Simulation summary

At the PET-OMat-S+D3(BJ) (machine-learned potential) level, CdMg₃SeTe₃ in Amm2 shows a bulk modulus B of 39 GPa.

According to optB86b-vdW, Ga2SbS4 in I4/m (remark: doubtful: a missing or small moment may come from starting with too little spin, or none) has a N(E) within ~0.2 eV of E_F of 0.649 states/eV per atom.

According to DFT (r2SCAN), BiHfZn in P4/nmm has a cell length a of 4.358 Å, a lattice constant c of 7.044 Å, a density ρ of 11.24 g cm⁻³, a mean nearest-neighbour distance of 2.893 Å and a mean interatomic distance between bismuth and its 9 nearest neighbouring atoms of 3.087 Å.

According to rVV10, Hf₃S₅Se₅Sn₂ in P3m1 has a cell volume per atom of 25 Å³/atom.

At the DFT (PBEsol) level, La₂P in I4₁/amd shows a (ρλ)_ab of 14.32 10⁻¹⁶ Ω m², a ρλ along the c-axis of 18.96 10⁻¹⁶ Ω m², a VRH Poisson's ratio of 0.269, a longitudinal sound speed in the polycrystalline material of 3.765 km s⁻¹, a S-wave velocity of the polycrystalline material of 2.118 km s⁻¹ and an elastic-constant Debye temperature T_D of 220.3 K.

According to PBEsol+U, BaCdOPo in P6₃mc has a computed E_g^dir of 0.738 eV.

According to hybrid DFT (HSE06), ZrRhNiZn in F-43m has a computed VBM–CBM gap of 0.0 eV.

According to DFT (PBEsol), SbTe₅ in P2/m (+1% biaxial strain in the (001) plane) has a N(E) within ~0.2 eV of E_F of 0.513 states/eV per atom, an energy difference ΔE with respect to the unstrained lattice of 0.659 meV atom⁻¹ and a direction-averaged in-plane stress σ_ip (positive for tension) of 0.321 GPa.

According to PET-OMat-S+D3(BJ) (machine-learned potential), BiSe₃Sn in R3̄ has a cell volume per atom of 29 Å³/atom.

According to vdW-DF2, Ag₃BaSc₂ in P4/mmm has a heat of formation of -0.3 eV/atom.

At the DFT (PBEsol) level, Ti2Zn2Sn in Cmmm shows a cell volume per atom of 16 Å³/atom.

At the DFT (r2SCAN) level, AlGeO₈Y₃ in Cm shows an average electron effective mass of 0.50 m0.

According to PBEsol+U, Gd₃O₁₂Sc₃Te in R3 has a net magnetic moment μ of 1.1 Bohr magnetons per atom.

According to DFT (PBEsol), As₄Ge₂MgZn in I4̄ has an average electron effective mass of 0.03 m0.

At the DFT (r2SCAN) level, BMgN₂Na in I4̄m2 shows a cell volume per atom of 15 Å³/atom.

According to DFT (PBEsol), GaAlB2N4 in Pm has an average electron effective mass of 0.79 m0.

According to DFT (r2SCAN), Cu₂PtRhTe₈ in C2/m has a cell volume per atom of 26 Å³/atom.

According to HSE06+D3, FHg in I4/mmm (at 2 GPa) (remark: doubtful: two programs disagree under rVV10) has a mean nearest-neighbour distance of 2.159 Å, a distance from fluorine to the closest atom in its first coordination shell of 2.159 Å and a largest F–ligand distance in the first coordination shell of 2.159 Å.

At the DFT (PBEsol) level, SbTiZn₂ in P4/mmm (remark: without LO-TO splitting) shows a top zone-centre optical mode of 222 1/cm.

According to DFT (PBEsol), AlSn₃Ta₂ in Fmm2 (remark: doubtful: the cell and its end members may not have kept one structure) has a mixing enthalpy with respect to I4/mcm TaSn₂ and I4/mcm TaAl₂ of 40.72 meV atom⁻¹.

According to M05-2X, Zn6S3SeTe2 in P3m1 has a computed E_g^dir of 3.616 eV.

At the SG4 level, LaSn2 in P-3m1 (on the lattice of SrSn2) shows a min. optical phonon freq. at Γ (imag. as negative) of 89.15 1/cm.

At the r2SCAN+D4 level, LiNaO₄SiSr in I4̄ shows a low-frequency dielectric constant of 9.

According to DFT (PBEsol), HfNi₂Si₂ in I4/mmm (+2% uniaxial strain along [001]) has a cell volume per atom of 13 Å³/atom.

At the DFT (PBEsol) level, Co5As in Cmmm shows a heat of formation of 0.0 eV/atom.

At the DFT (r2SCAN) level, As₂In₄NP in P3m1 (+3% biaxial strain in the (10-10) plane) (remark: without LO-TO splitting) shows a top zone-centre optical mode of 478 1/cm.

According to PET-OMAD-S (machine-learned potential), As₃La₆SbSe₂ in C2 has a bulk modulus B of 65 GPa.

According to PET-MAD-S 1.6 (machine-learned potential), Ge₂In₃RhZr₃ in P6̄2m has a heat of formation of -0.5 eV/atom.

At the r2SCAN+SOC level, AuKSe in Pnma shows a cell volume per atom of 33 Å³/atom. Experimentally, AuKSe (Cmcm) has a volume of 29.27 Å³/atom (diffraction).

At the hybrid DFT (HSE06) level, Al₂SeSn in I4̄2d shows a computed VBM–CBM gap of 1.6 eV.

At the hybrid DFT (HSE06) level, L10 AuCu (+2% uniaxial strain along [110]) (remark: doubtful: it relaxed to a cell whose proportions differ from the given one's by over 8%) shows a min. optical phonon freq. at Γ (imag. as negative) of 125.5 1/cm.

According to BLYP, pyrite-type MgO₂ has a computed VBM–CBM gap of 3.7 eV. As measured, MgO2 (Pa-3) has an optical gap of 4.41 eV (nanostructure, UV-Vis absorption).